Computed values

Formula  Space group  System  Functional  Remark  Result  lab value
GaLa₃  Pm3̄m  (110) slab  PBE  -  E_vac − EF 2.61 eV  -
palladium(II) selenate  C2/c  As substitutional on Se  r2SCAN, against HSE06's band edges  -  energy separation between the deepest defect level and the nearest band edge 1.43 eV; donor depth below Ec 3.31 eV; height of the impurity acceptor level above the valence-band edge 1.43 eV  -
bismuth orthoborate  R3̄c  -  r²SCAN  -  volume per atom 13.0 Å^3/atom  BiBO3 (P21/c): volume 13.07 Å³/atom (diffraction)
cation-first AlP/SiGe₃ at −1.2% strain with As–Zn pairs  -  -  PBEsol  -  barrier strain magnitude 1.41 %  -
BaIr₂Pa  Pmmn  (001) slab  r²SCAN  -  surface energy γ 0.19 J m⁻²  -
C₃HfTa₂  Immm  -  r²SCAN  -  ρ 13.87 g/cc; E_hull (compound itself excluded from the hull) 4 meV/atom; cohesive energy 8.37 eV/atom; density of states at the Fermi level 0.26 per eV per atom  -
GaReSi  P4/nmm  -  r²SCAN  -  magnetic moment per atom 0.00 μ_B/atom  -
CaPdH  Cmcm  -  r²SCAN  -  ΔHf -0.59 eV/atom  -
PbBr  I4/mmm  (105) surface  r2SCAN+rVV10  -  E_vac − EF 4.13 eV  -
BiSF  R-3m  -  r2SCAN+rVV10  -  ρ 6.62 g/cc; E_hull (compound itself excluded from the hull) 80 meV/atom; cohesive energy 3.53 eV/atom  -
lead aluminate  Ama2  (100) slab, against: CdTe  band alignment (HSE06, as a correction to r2SCAN+rVV10)  -  HSE06 CBO vs. CdTe at the lowest-energy facet 2.3 eV; hybrid-functional (HSE06) hole barrier ΔEv from CdTe for the most stable surface 1.06 eV; lower of the HSE06 electron and hole injection barriers from CdTe 1.06 eV  -
20 nm of Si with 1×10²¹ cm⁻³ P on 1×10¹⁷ cm⁻³ B, after 0.0036 s at 1250 °C  -  -  r2SCAN solubility by mass action in a pair-diffusion simulation  -  active surface dopant concentration Ns 33.8 10¹⁹ cm⁻³  -
GeLaRh  Pmmn  without spin polarization  r2SCAN+rVV10  -  volume per atom 21.7 Å^3/atom  -
MgPt₂Sb  Fm3̄m  -  r²SCAN  -  volume per atom 17.4 Å^3/atom  -
ZnTe:Ag ([Ag] = 10^16.9 cm⁻³, growth temperature 620 °C, anion share 1)  -  -  HSE (33% exact exchange) defect energies in mass action  an upper limit  log10 of the compensating charge density in cm⁻³ 12  -
In2O3: In2O3 with 2 F and 1 H added, in charge state −1, structure 8f7739  -  -  Ours   (PBEsol)  -  energy relative to the initial configuration 0.07 eV  -